Calculated properties

[r2SCAN] CoCuPt6 (Fm-3m): magnetisation = 0.30 T, spin polarisation at Fermi level = 10 %; vs lab value: CoCuPt6 (alloy, Pm-3m): saturation moment per atom 0.35 μB (5 K, SQUID magnetization at 5 T)
[r²SCAN+U] NbO4V (C2): magnetisation = 0.32 T
[r²SCAN+rVV10] TlPuBr4 (C2/m): magnetisation = 0.27 T
[r2SCAN] Cu2InMnS4 (I-42m): magnetisation = 0.29 T, spin polarisation at Fermi level = 100 %